In the lab, PbHfO3 (perovskite, Pbam) shows a band gap of 3.4 eV (optical measurement). cubic PbHfO3 was studied in HSE06 hybrid DFT, where its calculated smallest direct gap equals 3.531 eV.